Computed values

C18H16Cl2N4O2Se2 (space group P-1)
functional: r2SCAN+rVV10
V/N: 10.8 Å³/atom

Cs2Sc2Bi2S (space group I4/mmm)
functional: GGA-PBEsol
V/N: 34.0 Å³/atom

Os2Au5Si (space group Pbam)
functional: r²SCAN
V/N: 16.2 Å³/atom

Mg4SSe2Te (space group C222), uniaxial strain ε = +0.8% along [001]
functional: PET-OMat-S (machine-learned potential)
V/N: 27.6 Å³/atom

Sc2GaF9 (space group P-3m1), uniaxial strain ε = -3.6% along [0001]
functional: r²SCAN
V/N: 15.3 Å³/atom

SrSnO3 (space group Imma), +2% biaxial strain in the (100) plane
functional: HSE
V/N: 13.6 Å³/atom
experimental value: unstrained SrSnO3 (Pnma): volume = 13.07 Å³/atom (diffraction)

W4Al3 (space group I4/mmm)
functional: PET-OMAD-S (machine-learned potential)
V/N: 15.2 Å³/atom

S (space group P3_221), uniaxial strain ε = +1% along [0001]
functional: HSE06+D3
V/N: 27.0 Å³/atom
experimental value: unstrained S (Fddd): volume = 25.76 Å³/atom (298 K, diffraction)

Ta2WCo5 (space group Pmmm)
functional: SevenNet-0 (machine-learned potential)
V/N: 12.8 Å³/atom

SrMnBi2 (space group I-4m2), at 3 GPa
functional: SevenNet-l3i5 (machine-learned potential)
V/N: 27.8 Å³/atom
experimental value: SrMnBi2 (I4/mmm) at ambient pressure: volume = 30.32 Å³/atom (diffraction)

CaAuAs (space group P-6m2)
functional: SCAN+rVV10
V/N: 22.1 Å³/atom

Ba2GaNbO6 (space group P4/mmm), -1.6% uniaxial strain along [100]
functional: r²SCAN
V/N: 13.2 Å³/atom